First-principles data

crystal & symmetry & lab value & functional & volume [Å³ per atom] \\
\hline
B1 Mg1 Na1 O3 & C2/c & volume = 10.02 Å³/atom (295 K, diffraction) & HSE06 & 10.0 \\